Simulation summary

We ran r²SCAN on CsSe3 in P-1 (+2.4% uniaxial strain along [001]) and found that its electron effective mass is 1.06 m_e.

When POI3 in Pmn21 (+1% uniaxial strain along [001]) is calculated with HSE06+D3, the longest distance from I to its first shell of neighbours is 2.903 Å and the mean transverse strain is -0.146 %.

When Zr₆MnNi in I4/mmm is calculated with GGA-PBEsol, the density of states within about 0.2 eV of the Fermi level is 1.163 states/eV per atom.

We ran r²SCAN on Tl₃GaAlSb₅ in Imm2 and found that its volume is 34 Å³/atom.

We ran r²SCAN on Ge₃TeSSe₄ in P3m1 (same cell size and shape as Pt₃TeSSe₄) and found that its density of states within about 0.2 eV of the Fermi level is 0.336 states/eV per atom.

When Fe₂CoAlC in P4/mmm (at p = 1.5 GPa) is calculated with GGA-PBEsol, the change in volume is -0.621 %.

We ran GGA-PBEsol on Li2MgHgN2 in R3m and found that its volume is 12 Å³/atom.

We ran HSE on CoB2O4 in C2/c (spins parallel) and found that its calculated band gap is 3.2 eV.

When TiSnPt₂S₈ in C2/m is calculated with GFN1-xTB (tight binding), the volume is 19 Å³/atom.

We ran HSE on Mg₄CdHgSe₆ in P1 and found that its volume is 27 Å³/atom.

When C20H16 in P-1 (at 1.5 GPa) is calculated with HSE06+D3, the longest distance from C to its first shell of neighbours is 1.499 Å and the change in volume is -9.116 %.

We ran GGA-PBEsol on SrPdH₆ in R3̄m and found that its formation energy is -0.3 eV/atom.

When unstrained VRu (CsCl type, Pm-3m) is measured, the band gap is 0 eV (a metal, no gap). When B2 VRu in Pm3̄m ([111] axis strained by +2.4%, remaining dimensions unchanged) is calculated with AM05, the calculated band gap is 0.0 eV.

We ran TASK on SnAsS₃ in R3̄ and found that its hole mass (harmonic mean over directions) is 0.848 m_e.

We ran GGA-PBEsol on In₂Al₃PAs₄ in Imm2 (biaxially strained by +1% in the (001) plane) (remark: doubtful) and found that its mean electronic relative permittivity is 11.12 and its long-wavelength refractive index (mean over directions) is 3.335.

When Sc5RhPd4 in P4/mmm is calculated with r²SCAN, the density of states within about 0.2 eV of the Fermi level is 0.562 states/eV per atom.

When Ta₅Co₄Mo in P4/mmm is calculated with r²SCAN, the density is 14.14 g/cm³, the mean distance to the nearest neighbour is 2.657 Å, the lattice constant a is 3.176 Å, the lattice constant c is 14.39 Å and the mean distance from the Co site to its 8 nearest neighbours is 2.652 Å.

In the lab, C8H6BrN3O2 (P-1) shows a volume of 11.27 Å³/atom (298 K, diffraction). We ran PET-MAD-S 1.6+D3(BJ) (machine-learned potential) on C₈H₆BrN₃O₂ in P1̄ and found that its volume is 11 Å³/atom.

When ZrCrIr6 in P4/mmm (on the lattice of TaCrIr6) is calculated with r²SCAN, the density of states within about 0.2 eV of the Fermi level is 0.698 states/eV per atom, the spin polarisation near the Fermi level is 24.06 % and the largest spin moment on one atom is 2.263 μB.

When Ir3CuAl4 in I4/mmm (I4/mmm order with 50% unlike pairs) is calculated with TASK, the density of states within about 0.4 eV of the Fermi level is 0.219 states/eV per atom.

When Ir₄Mg₃Si in I4/mmm is calculated with GGA-PBEsol, the volume is 14 Å³/atom.

When Nb₅Ag₂ in I4/mmm (biaxially strained by +2.4% in the (110) plane) is calculated with r²SCAN, the density of states within about 0.2 eV of the Fermi level is 0.861 states/eV per atom, the energy relative to the unstrained cell is 11.32 meV/atom and the mean in-plane stress, positive in tension is 4.146 GPa.

When CdRuNi₂C in P4/mmm is calculated with r²SCAN, the density of states within about 0.2 eV of the Fermi level is 0.360 states/eV per atom, the shear modulus (Hill average) is 95.45 GPa, the Young's modulus (Hill average) is 249.8 GPa, the elastic constant C11 is 331.4 GPa, the elastic constant C12 is 162.3 GPa and the elastic constant C13 is 125.2 GPa.

When CuSnBi in R3̄m is calculated with rVV10, the density of states within about 0.2 eV of the Fermi level is 0.423 states/eV per atom, the shear modulus (Hill average) is 11.69 GPa, the Young's modulus (Hill average) is 32.71 GPa, the elastic constant C11 is 72.51 GPa, the elastic constant C12 is 41.40 GPa and the elastic constant C13 is 50.18 GPa.